Relaxed structures from a DFT study of interstitial Pd in RuSi (P213)

They can include metastable forms and reference structures, such as a clean host or a free molecule. Learned potentials proposed many of the starting structures, and made any amorphous part.

A periodic cell (PdRu36Si36, charge +2, atomic moments summing to 2 μB), relaxed in r2SCAN with forces of up to 0.16 eV/Å left:
73
Lattice="0 -4.7051 -9.4102 -9.4102 0 4.7051 -4.7051 9.4102 0" pbc="T T T"
Ru -5.256 2.891 -7.644
Si -2.834 -2.799 -7.461
Si -5.045 -4.386 -6.731
Si -5.136 0.397 -6.679
Si -5.147 5.089 -6.661
Ru -7.551 -0.533 -6.562
Ru -2.925 -0.567 -6.477
Ru -7.574 4.141 -6.538
Ru -6.317 -3.092 -5.42
Si -9.494 -1.665 -5.385
Ru -1.804 -2.929 -5.255
Ru -11.217 1.809 -5.261
Ru -6.448 1.886 -5.307
Si -4.25 -1.988 -5.11
Si -9.005 2.826 -5.13
Si -4.265 2.777 -5.083
Si -1.919 -0.439 -4.286
Si -11.349 4.241 -4.324
Si -6.606 4.268 -4.298
Ru -8.872 -4.216 -4.205
Si -11.378 -0.363 -4.227
Si -6.377 -0.081 -4.232
Ru -8.907 0.662 -4.173
Pd -7.788 -1.701 -4.08
Ru -4.114 0.543 -4.149
Ru -8.8 5.198 -4.147
Ru -4.158 5.24 -4.133
Ru -10.083 -1.854 -2.867
Ru -5.24 -1.89 -2.896
Ru -9.992 2.91 -2.898
Ru -5.259 2.879 -2.881
Ru -5.27 7.581 -2.915
Si -12.186 1.909 -2.761
Si -2.798 1.943 -2.796
Si -7.481 6.598 -2.767
Si -7.48 1.929 -2.738
Si -7.53 -3.058 -2.432
Si -9.826 0.397 -1.923
Si -5.126 0.358 -1.912
Si -9.787 5.102 -1.927
Si -5.107 5.088 -1.931
Ru -2.916 -0.608 -1.821
Ru -12.323 4.098 -1.778
Ru -7.596 4.117 -1.784
Ru -2.88 4.152 -1.778
Ru -7.588 -0.547 -1.709
Ru -1.889 1.712 -0.622
Ru -11.208 1.766 -0.561
Ru -6.487 6.468 -0.571
Ru -6.501 1.773 -0.542
Si -4.29 2.742 -0.451
Ru -11.168 6.436 -0.457
Si -9.019 -1.948 -0.403
Si -8.992 2.745 -0.444
Si -8.971 7.431 -0.432
Si -4.293 7.479 -0.445
Si -11.374 4.25 0.441
Si -6.617 4.27 0.421
Si -6.628 8.937 0.375
Si -6.636 -0.427 0.464
Ru -4.14 0.505 0.513
Ru -4.141 5.264 0.547
Ru -8.853 0.56 0.568
Ru -8.821 5.242 0.552
Ru -9.975 2.898 1.745
Ru -5.218 2.88 1.744
Ru -9.936 7.562 1.792
Si -7.445 1.933 1.91
Si -12.178 6.609 1.937
Si -7.44 6.62 1.903
Si -9.812 5.18 2.728
Si -9.814 0.369 2.77
Ru -12.308 8.808 2.864

A periodic cell (PdRu80Si80, charge +2), relaxed in r2SCAN:
161
Lattice="4.7051 9.4102 9.4102 9.4102 -4.7051 9.4102 4.7051 9.4102 -9.4102" pbc="T T T"
Ru 6.5 8.802 -6.479
Si 5.113 7.457 -5.119
Si 7.468 8.961 -4.255
Si 7.476 13.72 -4.239
Ru 5.276 5.273 -4.146
Ru 5.265 9.973 -4.14
Ru 4.154 7.637 -2.936
Ru 8.869 7.616 -2.906
Ru 8.87 12.33 -2.892
Si 6.651 6.644 -2.77
Si 6.65 11.347 -2.756
Si 4.284 5.124 -1.968
Si 8.996 5.115 -1.942
Si 9.016 9.829 -1.924
Si 9.003 14.542 -1.935
Ru 6.492 4.152 -1.783
Ru 6.511 8.854 -1.798
Ru 11.219 8.863 -1.762
Ru 12.231 6.434 -0.608
Ru 7.624 6.504 -0.572
Ru 7.624 11.204 -0.556
Si 5.19 2.721 -0.412
Si 5.165 7.512 -0.396
Si 9.82 7.469 -0.42
Si 9.823 12.201 -0.415
Si 7.497 4.288 0.406
Si 12.17 4.253 0.402
Si 7.478 9.003 0.417
Si 7.472 13.705 0.419
Ru 0.541 0.494 0.527
Si 3.037 4.648 0.486
Si 12.131 9.078 0.485
Pd 1.611 3.026 0.595
Ru 9.949 5.244 0.554
Ru 5.31 5.279 0.567
Ru 5.28 9.972 0.565
Ru 9.953 9.992 0.572
Ru 9.975 14.694 0.565
Ru 4.186 2.842 1.8
Ru 8.838 2.905 1.785
Ru 4.147 7.627 1.805
Ru 8.846 7.621 1.782
Ru 13.448 7.588 1.834
Ru 8.846 12.337 1.791
Ru 8.84 17.024 1.801
Si 6.636 1.928 1.94
Si 6.649 6.664 1.947
Si 6.646 11.351 1.941
Si 11.339 11.37 1.942
Si 11.368 16.024 1.942
Si 11.282 6.621 1.957
Si 1.915 1.662 2.252
Si 4.33 0.415 2.77
Si 4.288 5.086 2.796
Si 8.983 5.105 2.763
Si 13.681 5.108 2.765
Si 8.989 9.827 2.77
Si 13.701 9.827 2.778
Si 8.999 14.539 2.767
Ru 6.494 4.146 2.916
Ru 11.194 4.141 2.904
Ru 11.185 8.847 2.917
Ru 6.498 8.852 2.927
Ru 11.198 13.567 2.918
Ru 7.624 1.799 4.136
Ru 12.321 1.793 4.136
Ru 7.618 6.489 4.131
Ru 7.617 11.201 4.142
Ru 12.33 11.199 4.129
Ru 12.307 6.495 4.151
Ru 12.334 15.903 4.156
Ru 2.958 1.753 4.252
Si 5.147 2.761 4.301
Si 9.818 2.782 4.28
Si 5.118 7.473 4.292
Si 9.821 7.457 4.272
Si 14.508 7.473 4.297
Si 9.834 12.173 4.263
Si 14.524 12.185 4.291
Si 7.47 -0.398 5.103
Si 7.467 4.294 5.113
Si 12.176 4.289 5.109
Si 7.471 8.996 5.127
Si 12.192 8.994 5.115
Si 7.476 13.713 5.13
Si 12.178 13.7 5.118
Ru 9.964 0.586 5.246
Ru 9.968 5.255 5.247
Ru 9.989 9.967 5.23
Ru 5.294 0.561 5.292
Ru 5.266 5.267 5.266
Ru 5.265 9.987 5.278
Ru 14.678 9.987 5.288
Ru 14.675 14.669 5.26
Ru 8.836 -1.776 6.437
Ru 8.886 12.323 6.446
Ru 8.843 2.932 6.491
Ru 4.145 7.617 6.495
Ru 8.86 7.583 6.468
Ru 13.57 7.61 6.489
Ru 13.536 12.328 6.486
Si 6.613 -2.758 6.607
Si 6.639 1.962 6.645
Si 11.365 1.957 6.607
Si 6.654 6.619 6.635
Si 11.362 6.621 6.63
Si 16.058 11.343 6.646
Si 6.673 11.357 6.628
Si 11.347 11.352 6.631
Si 8.988 0.517 7.419
Si 9.083 9.739 7.384
Ru 11.255 -0.498 7.543
Si 8.999 5.137 7.456
Si 13.712 5.123 7.466
Si 13.707 9.815 7.471
Ru 6.497 4.171 7.618
Ru 11.204 4.168 7.59
Ru 6.505 8.807 7.589
Ru 11.242 8.822 7.6
Ru 15.913 8.848 7.627
Ru 15.887 13.525 7.611
Si 9.298 -1.599 8.718
Ru 7.82 11.034 8.705
Ru 7.592 1.841 8.849
Ru 12.375 1.91 8.808
Ru 7.635 6.503 8.849
Ru 12.345 6.492 8.846
Ru 12.335 11.197 8.833
Ru 17.031 11.198 8.855
Si 9.795 2.857 8.983
Si 5.113 7.49 8.991
Si 9.843 7.473 9
Si 14.54 7.467 8.995
Si 14.524 12.164 8.989
Si 7.468 4.31 9.823
Si 12.185 4.301 9.818
Si 7.486 8.954 9.798
Si 12.214 8.979 9.81
Ru 9.911 0.683 9.937
Ru 9.983 5.274 9.968
Ru 10.036 9.916 9.968
Ru 14.678 9.969 9.973
Ru 8.831 2.946 11.202
Ru 8.852 7.614 11.215
Ru 13.564 7.612 11.201
Si 11.359 6.64 11.347
Si 16.047 11.346 11.348
Si 11.336 1.96 11.374
Si 9.007 5.131 12.181
Si 13.703 5.116 12.176
Si 13.698 9.82 12.174
Ru 11.204 4.145 12.327
Ru 11.214 8.836 12.332
Ru 15.909 8.853 12.33
Ru 11.202 -0.531 12.404
Ru 12.325 6.483 13.548
Ru 12.325 1.797 13.564
Si 9.831 7.47 13.7
Si 14.535 7.463 13.665
Si 12.176 4.286 14.534
Si 13.71 5.095 16.895

A periodic cell (PdRu80Si80, charge -2), relaxed in r2SCAN:
161
Lattice="4.7051 9.4102 9.4102 9.4102 -4.7051 9.4102 4.7051 9.4102 -9.4102" pbc="T T T"
Ru 6.301 8.676 -6.317
Ru 7.511 11.225 -5.188
Si 5.014 7.378 -5.024
Si 7.424 8.992 -4.252
Si 7.432 13.713 -4.269
Ru 5.244 5.231 -4.109
Ru 5.198 9.948 -4.079
Ru 4.104 7.594 -2.865
Ru 8.858 7.636 -2.922
Ru 8.84 12.345 -2.919
Si 6.649 6.629 -2.763
Si 6.628 11.349 -2.782
Si 4.276 5.107 -1.911
Si 8.992 5.127 -1.934
Si 8.992 9.825 -1.923
Si 8.985 14.544 -1.947
Ru 6.472 4.132 -1.759
Ru 6.49 8.832 -1.785
Ru 11.204 8.856 -1.782
Ru 2.875 1.839 -0.669
Ru 7.629 6.499 -0.565
Ru 12.317 6.507 -0.57
Ru 7.611 11.195 -0.571
Si 5.1 2.754 -0.397
Si 5.106 7.473 -0.406
Si 9.829 7.472 -0.413
Si 9.807 12.186 -0.426
Si 2.755 4.29 0.404
Si 7.478 4.304 0.419
Si 12.187 4.291 0.418
Si 7.47 8.99 0.41
Si 12.161 9.027 0.404
Si 7.463 13.704 0.419
Ru 9.968 14.685 0.548
Ru 0.48 0.486 0.552
Ru 5.283 5.303 0.579
Ru 9.977 5.27 0.571
Ru 5.269 9.955 0.558
Ru 9.96 9.981 0.564
Pd 3.029 0.664 1.698
Ru 8.854 2.92 1.789
Ru 4.201 3.031 1.833
Ru 4.127 7.629 1.801
Ru 8.852 7.626 1.792
Ru 13.5 7.647 1.78
Ru 8.83 12.324 1.784
Ru 8.779 16.968 1.808
Si 6.658 1.983 1.918
Si 1.655 2.305 1.9
Si 6.66 6.65 1.944
Si 11.32 6.654 1.947
Si 6.637 11.341 1.935
Si 11.322 11.366 1.943
Si 11.333 16.021 1.979
Si 13.641 9.881 2.745
Si 8.994 5.122 2.773
Si 13.643 5.078 2.774
Si 4.307 5.189 2.783
Si 8.99 9.829 2.767
Si 8.968 14.531 2.76
Ru 11.189 4.149 2.933
Ru 6.528 4.183 2.918
Ru 6.494 8.841 2.91
Ru 11.189 8.871 2.922
Ru 11.168 13.561 2.919
Si 4.713 0.542 3.025
Ru 7.627 1.832 4.138
Ru 12.322 6.515 4.137
Ru 7.61 11.192 4.138
Ru 12.268 1.764 4.168
Ru 7.631 6.51 4.152
Ru 12.302 11.221 4.154
Ru 12.299 15.854 4.207
Si 5.063 2.822 4.27
Si 9.82 2.772 4.306
Si 5.106 7.487 4.297
Si 9.833 7.479 4.298
Si 14.552 7.464 4.321
Si 9.805 12.18 4.293
Si 14.514 12.188 4.306
Si 7.472 4.298 5.119
Si 12.177 4.301 5.136
Si 7.464 8.989 5.116
Si 12.177 9.009 5.128
Si 7.439 13.689 5.132
Si 12.149 13.676 5.134
Si 7.514 -0.38 5.169
Ru 5.242 9.964 5.249
Ru 5.287 0.588 5.306
Ru 9.937 0.559 5.277
Ru 5.255 5.28 5.253
Ru 9.98 5.266 5.27
Ru 9.968 9.983 5.271
Ru 14.655 9.995 5.304
Ru 14.672 14.683 5.281
Ru 8.844 -1.805 6.499
Ru 8.845 2.923 6.508
Ru 4.099 7.616 6.49
Ru 8.878 7.628 6.492
Ru 13.547 7.613 6.495
Ru 8.825 12.328 6.482
Ru 13.54 12.346 6.506
Si 6.639 -2.761 6.639
Si 6.653 1.967 6.644
Si 6.67 6.607 6.594
Si 11.35 6.644 6.644
Si 6.619 11.361 6.589
Si 11.314 1.925 6.671
Si 11.345 11.355 6.652
Si 16.028 11.36 6.656
Si 8.979 0.413 7.489
Si 9.01 5.121 7.457
Si 13.686 5.095 7.511
Ru 6.449 8.789 7.484
Si 9.035 9.844 7.473
Si 13.699 9.813 7.483
Ru 11.183 -0.538 7.606
Ru 11.194 4.14 7.636
Ru 6.482 4.154 7.607
Ru 11.233 8.849 7.601
Ru 15.898 8.842 7.633
Ru 15.894 13.562 7.634
Ru 7.594 1.811 8.848
Ru 7.63 6.463 8.826
Ru 12.353 11.201 8.838
Ru 17.013 11.194 8.848
Ru 12.31 1.783 8.875
Ru 12.325 6.494 8.853
Si 9.832 -1.983 8.969
Si 9.804 2.78 9.001
Si 5.084 7.498 9.007
Si 9.864 7.488 9.042
Si 14.531 7.454 8.989
Si 14.535 12.174 9.001
Si 7.579 8.743 9.425
Si 7.451 4.28 9.821
Si 12.166 4.291 9.832
Si 12.241 8.984 9.809
Ru 9.95 0.584 9.947
Ru 10.087 9.938 9.922
Ru 9.974 5.269 9.968
Ru 14.672 9.96 9.985
Ru 8.822 2.93 11.204
Ru 13.573 7.581 11.197
Ru 8.865 7.539 11.29
Si 11.328 1.949 11.354
Si 11.343 6.622 11.371
Si 16.01 11.342 11.369
Si 8.981 5.142 12.184
Si 13.703 5.114 12.177
Si 13.696 9.81 12.189
Ru 11.171 4.142 12.324
Ru 15.892 8.838 12.34
Ru 11.124 -0.407 12.354
Ru 11.353 8.816 12.392
Ru 12.309 1.816 13.573
Ru 12.33 6.458 13.556
Si 9.806 7.453 13.668
Si 14.511 7.463 13.697
Si 12.152 4.278 14.529
Si 13.671 5.099 16.884

A periodic cell (PdRu80Si80, charge +3, atomic moments summing to 1 μB), relaxed in r2SCAN:
161
Lattice="4.7051 9.4102 9.4102 9.4102 -4.7051 9.4102 4.7051 9.4102 -9.4102" pbc="T T T"
Ru 6.498 8.797 -6.478
Si 5.111 7.455 -5.121
Si 7.47 8.959 -4.256
Si 7.478 13.719 -4.238
Ru 5.275 5.273 -4.149
Ru 5.268 9.974 -4.143
Ru 4.153 7.639 -2.938
Ru 8.871 7.615 -2.909
Ru 8.87 12.327 -2.893
Si 6.651 6.643 -2.772
Si 6.651 11.346 -2.756
Si 4.284 5.126 -1.972
Si 8.995 5.115 -1.945
Si 9.016 9.827 -1.923
Si 9 14.542 -1.935
Ru 6.492 4.153 -1.787
Ru 6.513 8.854 -1.799
Ru 11.22 8.859 -1.762
Ru 12.236 6.431 -0.608
Ru 7.625 6.504 -0.573
Ru 7.623 11.205 -0.557
Si 5.186 2.729 -0.414
Si 5.167 7.512 -0.398
Si 9.821 7.469 -0.421
Si 9.821 12.2 -0.416
Si 12.166 4.246 0.4
Si 7.497 4.287 0.402
Si 7.478 9.004 0.416
Si 7.469 13.703 0.418
Ru 0.54 0.496 0.531
Si 3.033 4.653 0.492
Si 12.131 9.075 0.484
Pd 1.616 3.02 0.606
Ru 9.95 5.244 0.552
Ru 5.312 5.28 0.563
Ru 5.279 9.971 0.564
Ru 9.953 9.991 0.57
Ru 9.972 14.694 0.564
Ru 4.176 2.856 1.799
Ru 8.835 2.906 1.785
Ru 4.147 7.626 1.803
Ru 8.848 7.62 1.782
Ru 13.449 7.583 1.836
Ru 8.845 12.337 1.79
Ru 8.838 17.024 1.799
Si 6.634 1.924 1.941
Si 6.652 6.663 1.942
Si 6.645 11.351 1.939
Si 11.337 11.371 1.939
Si 11.365 16.021 1.942
Si 11.28 6.62 1.958
Si 1.878 1.66 2.271
Si 4.329 0.412 2.769
Si 4.296 5.105 2.794
Si 8.983 5.109 2.761
Si 13.676 5.102 2.773
Si 8.989 9.83 2.768
Si 13.699 9.836 2.773
Si 8.996 14.537 2.768
Ru 6.491 4.144 2.914
Ru 11.191 4.141 2.904
Ru 11.188 8.848 2.916
Ru 6.496 8.85 2.925
Ru 11.197 13.567 2.916
Ru 7.622 1.799 4.137
Ru 12.319 1.794 4.136
Ru 7.617 6.489 4.129
Ru 7.615 11.2 4.14
Ru 12.328 11.2 4.128
Ru 2.964 1.751 4.243
Ru 12.306 6.495 4.151
Ru 12.336 15.902 4.154
Si 5.151 2.761 4.303
Si 9.816 2.782 4.281
Si 5.116 7.473 4.291
Si 9.822 7.458 4.272
Si 14.504 7.479 4.302
Si 9.832 12.173 4.261
Si 14.523 12.186 4.29
Si 7.471 -0.401 5.101
Si 7.467 4.294 5.113
Si 12.173 4.289 5.109
Si 7.471 8.995 5.125
Si 12.19 8.995 5.116
Si 7.474 13.712 5.128
Si 12.177 13.699 5.115
Ru 9.962 0.584 5.246
Ru 9.966 5.255 5.247
Ru 9.988 9.968 5.228
Ru 5.293 0.559 5.293
Ru 5.264 5.265 5.266
Ru 5.264 9.984 5.275
Ru 14.676 9.986 5.284
Ru 14.674 14.668 5.258
Ru 8.836 -1.779 6.436
Ru 8.883 12.323 6.445
Ru 8.842 2.931 6.491
Ru 4.144 7.615 6.493
Ru 8.858 7.582 6.468
Ru 13.57 7.61 6.491
Ru 13.536 12.327 6.484
Si 6.615 -2.761 6.605
Si 6.639 1.961 6.645
Si 11.363 1.958 6.603
Si 6.651 6.62 6.632
Si 11.36 6.621 6.63
Si 16.056 11.341 6.643
Si 6.672 11.357 6.62
Si 11.346 11.352 6.63
Si 8.985 0.514 7.418
Si 9.081 9.739 7.382
Ru 11.252 -0.504 7.549
Si 8.997 5.137 7.457
Si 13.713 5.125 7.465
Si 13.704 9.816 7.471
Ru 6.494 4.171 7.619
Ru 11.204 4.168 7.59
Ru 6.502 8.809 7.59
Ru 11.24 8.824 7.6
Ru 15.913 8.85 7.624
Ru 15.887 13.526 7.606
Si 9.306 -1.605 8.716
Ru 7.816 11.038 8.7
Ru 7.593 1.839 8.849
Ru 12.374 1.908 8.802
Ru 7.632 6.503 8.848
Ru 12.343 6.492 8.845
Ru 12.329 11.199 8.834
Ru 17.026 11.199 8.854
Si 9.795 2.856 8.981
Si 5.11 7.488 8.989
Si 9.841 7.473 8.995
Si 14.54 7.467 8.993
Si 14.521 12.166 8.986
Si 7.465 4.309 9.822
Si 12.186 4.301 9.816
Si 7.482 8.951 9.795
Si 12.21 8.976 9.809
Ru 9.915 0.683 9.936
Ru 9.982 5.277 9.967
Ru 10.029 9.924 9.968
Ru 14.674 9.97 9.972
Ru 8.832 2.947 11.2
Ru 8.848 7.615 11.21
Ru 13.562 7.612 11.199
Si 11.358 6.638 11.346
Si 16.043 11.344 11.349
Si 11.334 1.963 11.372
Si 9.006 5.131 12.18
Si 13.702 5.118 12.173
Si 13.696 9.82 12.173
Ru 11.203 4.145 12.325
Ru 11.212 8.836 12.33
Ru 15.907 8.853 12.328
Ru 11.209 -0.536 12.403
Ru 12.323 6.483 13.546
Ru 12.321 1.796 13.562
Si 9.831 7.468 13.698
Si 14.534 7.462 13.662
Si 12.178 4.285 14.532
Si 13.708 5.093 16.891

A periodic cell (PdRu80Si80, charge +1, atomic moments summing to 1 μB), relaxed in r2SCAN:
161
Lattice="4.7051 9.4102 9.4102 9.4102 -4.7051 9.4102 4.7051 9.4102 -9.4102" pbc="T T T"
Ru 6.495 8.802 -6.478
Ru 7.66 11.161 -5.154
Si 5.105 7.459 -5.117
Si 7.463 8.961 -4.254
Si 7.475 13.719 -4.238
Ru 5.273 5.274 -4.143
Ru 5.262 9.973 -4.142
Ru 4.148 7.635 -2.935
Ru 8.864 7.617 -2.905
Ru 8.869 12.331 -2.89
Si 6.645 6.645 -2.768
Si 6.649 11.348 -2.758
Si 4.277 5.12 -1.964
Si 8.99 5.113 -1.94
Si 9.012 9.829 -1.924
Si 9.002 14.543 -1.934
Ru 6.491 4.155 -1.78
Ru 6.507 8.857 -1.797
Ru 11.213 8.863 -1.763
Ru 12.219 6.435 -0.609
Ru 7.618 6.506 -0.57
Ru 7.621 11.204 -0.557
Si 5.181 2.722 -0.415
Si 5.161 7.514 -0.395
Si 9.816 7.467 -0.419
Si 9.819 12.2 -0.415
Si 7.493 4.289 0.406
Si 12.167 4.254 0.403
Si 7.476 9.004 0.417
Si 7.47 13.704 0.418
Ru 0.532 0.483 0.521
Si 3.031 4.651 0.489
Si 12.129 9.076 0.477
Pd 1.625 3.016 0.6
Ru 9.944 5.242 0.557
Ru 5.306 5.28 0.57
Ru 5.279 9.973 0.568
Ru 9.951 9.991 0.571
Ru 9.972 14.692 0.561
Ru 4.189 2.84 1.804
Ru 8.835 2.903 1.786
Ru 4.146 7.63 1.809
Ru 8.843 7.619 1.783
Ru 13.443 7.605 1.829
Ru 8.844 12.335 1.79
Ru 8.835 17.018 1.803
Si 6.633 1.928 1.94
Si 6.646 6.665 1.948
Si 6.647 11.352 1.942
Si 11.336 11.371 1.942
Si 11.362 16.026 1.942
Si 11.282 6.624 1.955
Si 1.908 1.66 2.26
Si 4.326 0.418 2.768
Si 4.285 5.083 2.799
Si 8.981 5.103 2.764
Si 13.676 5.11 2.752
Si 8.986 9.825 2.769
Si 13.7 9.828 2.78
Si 8.995 14.537 2.766
Ru 6.493 4.147 2.919
Ru 11.191 4.139 2.904
Ru 11.18 8.847 2.919
Ru 6.497 8.854 2.929
Ru 11.195 13.568 2.92
Ru 7.621 1.798 4.137
Ru 12.317 1.79 4.138
Ru 7.616 6.489 4.132
Ru 12.306 6.491 4.148
Ru 7.617 11.2 4.142
Ru 12.328 11.199 4.129
Ru 12.331 15.905 4.157
Si 5.144 2.76 4.303
Si 9.816 2.779 4.282
Si 5.117 7.475 4.295
Si 9.821 7.455 4.273
Si 14.506 7.473 4.294
Si 9.829 12.172 4.263
Si 14.521 12.185 4.292
Si 7.468 -0.398 5.106
Si 7.466 4.294 5.116
Si 12.174 4.288 5.107
Si 7.47 8.997 5.13
Si 12.19 8.994 5.113
Si 7.473 13.71 5.131
Si 12.173 13.701 5.119
Ru 9.961 0.584 5.248
Ru 9.968 5.252 5.247
Ru 9.99 9.965 5.232
Ru 5.292 0.561 5.291
Ru 5.263 5.267 5.268
Ru 5.261 9.988 5.279
Ru 14.677 9.988 5.287
Ru 14.671 14.67 5.263
Ru 8.834 -1.775 6.444
Ru 8.888 12.32 6.446
Ru 8.842 2.929 6.492
Ru 4.143 7.621 6.495
Ru 8.861 7.579 6.468
Ru 13.569 7.61 6.487
Ru 13.533 12.328 6.486
Si 6.609 -2.755 6.607
Si 6.639 1.96 6.645
Si 11.363 1.952 6.614
Si 6.652 6.62 6.636
Si 11.363 6.619 6.629
Si 16.058 11.345 6.645
Si 6.673 11.357 6.629
Si 11.344 11.354 6.631
Si 9.002 0.509 7.432
Si 9.084 9.734 7.384
Ru 11.261 -0.499 7.542
Si 8.997 5.135 7.456
Si 13.709 5.122 7.464
Si 13.704 9.815 7.469
Ru 6.497 4.168 7.619
Ru 11.2 4.169 7.593
Ru 6.507 8.805 7.582
Ru 11.242 8.82 7.6
Ru 15.91 8.848 7.627
Ru 15.882 13.524 7.614
Si 9.31 -1.627 8.728
Ru 7.818 11.03 8.698
Ru 7.594 1.838 8.848
Ru 12.371 1.918 8.816
Ru 7.635 6.501 8.849
Ru 12.345 6.491 8.846
Ru 12.332 11.195 8.834
Ru 17.029 11.196 8.853
Si 9.797 2.851 8.989
Si 5.112 7.491 8.995
Si 9.841 7.474 9
Si 14.539 7.468 8.996
Si 14.521 12.163 8.99
Si 7.464 4.31 9.824
Si 12.183 4.303 9.821
Si 7.479 8.954 9.796
Si 12.214 8.981 9.809
Ru 9.909 0.678 9.953
Ru 9.983 5.277 9.972
Ru 10.035 9.915 9.967
Ru 14.677 9.967 9.973
Ru 8.828 2.95 11.202
Ru 8.846 7.616 11.215
Ru 13.561 7.612 11.203
Si 11.357 6.641 11.35
Si 16.045 11.344 11.349
Si 11.337 1.962 11.376
Si 9.004 5.133 12.183
Si 13.703 5.119 12.181
Si 13.699 9.82 12.176
Ru 11.201 4.146 12.33
Ru 11.21 8.836 12.333
Ru 15.907 8.852 12.33
Ru 11.203 -0.529 12.407
Ru 12.325 1.799 13.566
Ru 12.322 6.486 13.552
Si 9.826 7.471 13.702
Si 14.534 7.464 13.67
Si 12.173 4.289 14.538
Si 13.715 5.098 16.902

A periodic cell (PdRu80Si80), relaxed in r2SCAN:
161
Lattice="4.7051 9.4102 9.4102 9.4102 -4.7051 9.4102 4.7051 9.4102 -9.4102" pbc="T T T"
Ru 6.487 8.808 -6.485
Si 5.099 7.464 -5.115
Ru 7.658 11.162 -5.141
Si 7.456 8.962 -4.254
Si 7.475 13.726 -4.228
Ru 5.268 5.278 -4.139
Ru 5.257 9.979 -4.143
Ru 4.141 7.64 -2.938
Ru 8.855 7.622 -2.906
Ru 8.871 12.335 -2.885
Si 6.637 6.65 -2.764
Si 6.65 11.35 -2.755
Si 4.265 5.115 -1.955
Si 8.981 5.117 -1.936
Si 9.005 9.834 -1.93
Si 9.003 14.545 -1.93
Ru 6.484 4.16 -1.771
Ru 6.502 8.862 -1.798
Ru 11.198 8.865 -1.775
Ru 12.193 6.449 -0.606
Ru 7.61 6.514 -0.565
Ru 7.62 11.206 -0.555
Si 5.155 2.729 -0.412
Si 5.156 7.523 -0.392
Si 9.809 7.47 -0.418
Si 9.821 12.195 -0.413
Si 7.489 4.292 0.41
Si 12.157 4.26 0.401
Si 7.474 9.008 0.416
Si 12.145 9.05 0.439
Si 7.467 13.705 0.418
Ru 0.521 0.494 0.495
Pd 1.698 3.018 0.643
Si 3.021 4.71 0.562
Ru 9.934 5.243 0.563
Ru 5.304 5.291 0.578
Ru 5.275 9.977 0.57
Ru 9.961 9.99 0.566
Ru 9.968 14.693 0.556
Ru 4.215 2.846 1.828
Ru 8.833 2.902 1.788
Ru 4.139 7.639 1.815
Ru 8.843 7.626 1.784
Ru 13.451 7.623 1.818
Ru 8.844 12.336 1.79
Ru 8.831 17.023 1.801
Si 6.626 1.933 1.942
Si 11.287 6.634 1.948
Si 6.647 11.354 1.943
Si 11.339 11.37 1.941
Si 11.353 16.03 1.94
Si 6.646 6.671 1.953
Si 1.841 1.675 2.316
Si 13.66 5.116 2.73
Si 4.316 0.434 2.76
Si 4.293 5.09 2.819
Si 8.978 5.103 2.768
Si 8.991 9.828 2.767
Si 13.693 9.832 2.774
Si 8.992 14.539 2.764
Ru 11.187 4.137 2.903
Ru 6.5 4.154 2.928
Ru 11.18 8.846 2.914
Ru 6.498 8.857 2.928
Ru 11.191 13.571 2.918
Ru 7.62 1.797 4.14
Ru 12.314 1.791 4.138
Ru 7.618 6.493 4.136
Ru 12.306 6.491 4.144
Ru 7.619 11.2 4.14
Ru 12.327 11.201 4.129
Ru 12.322 15.913 4.157
Si 5.144 2.76 4.304
Si 9.816 2.775 4.287
Si 5.119 7.481 4.3
Si 9.823 7.457 4.273
Si 14.498 7.486 4.305
Si 9.828 12.172 4.262
Si 14.516 12.192 4.301
Si 7.466 -0.395 5.111
Si 7.47 4.297 5.123
Si 12.173 4.29 5.103
Si 7.469 8.997 5.128
Si 12.189 8.998 5.11
Si 7.472 13.71 5.134
Si 12.165 13.708 5.121
Ru 9.969 5.252 5.247
Ru 9.991 9.964 5.231
Ru 5.292 0.565 5.287
Ru 9.957 0.579 5.255
Ru 5.264 5.272 5.272
Ru 5.256 9.991 5.273
Ru 14.673 9.994 5.292
Ru 14.665 14.677 5.265
Ru 8.894 12.32 6.443
Ru 8.832 -1.777 6.457
Ru 8.845 2.925 6.495
Ru 4.138 7.626 6.497
Ru 8.865 7.578 6.468
Ru 13.566 7.612 6.49
Ru 13.526 12.335 6.492
Si 6.601 -2.746 6.607
Si 6.645 1.953 6.65
Si 11.355 1.951 6.621
Si 6.657 6.618 6.638
Si 11.362 6.619 6.632
Si 16.054 11.35 6.649
Si 6.677 11.356 6.612
Si 11.336 11.36 6.635
Si 9.087 9.73 7.382
Ru 11.264 -0.511 7.545
Si 9.025 0.468 7.467
Si 8.994 5.133 7.455
Si 13.703 5.126 7.461
Si 13.698 9.819 7.472
Ru 6.5 4.161 7.62
Ru 11.195 4.174 7.594
Ru 6.507 8.796 7.568
Ru 11.242 8.818 7.599
Ru 15.907 8.848 7.626
Ru 15.874 13.524 7.616
Si 9.411 -1.798 8.738
Ru 7.8 11.019 8.674
Ru 7.608 1.823 8.849
Ru 12.368 1.931 8.815
Ru 12.343 6.495 8.848
Ru 12.322 11.195 8.836
Ru 7.634 6.498 8.851
Ru 17.024 11.197 8.852
Si 9.802 2.842 8.996
Si 5.11 7.492 8.992
Si 9.837 7.479 9.004
Si 14.537 7.472 9.001
Si 14.512 12.166 8.993
Si 7.462 4.31 9.824
Si 12.18 4.31 9.823
Si 7.469 8.956 9.788
Si 12.209 8.986 9.81
Ru 9.931 0.678 9.98
Ru 9.982 5.285 9.974
Ru 10.028 9.917 9.962
Ru 14.673 9.969 9.972
Ru 8.827 2.961 11.203
Ru 8.836 7.624 11.216
Ru 13.558 7.616 11.207
Si 16.042 11.344 11.348
Si 11.327 1.981 11.393
Si 11.351 6.649 11.354
Si 8.996 5.141 12.183
Si 13.702 5.127 12.186
Si 13.698 9.822 12.179
Ru 11.195 4.157 12.335
Ru 11.202 8.841 12.331
Ru 15.906 8.852 12.33
Ru 11.203 -0.515 12.423
Ru 12.323 1.809 13.575
Ru 12.315 6.496 13.557
Si 9.818 7.479 13.703
Si 14.529 7.47 13.678
Si 12.168 4.297 14.543
Si 13.711 5.101 16.902
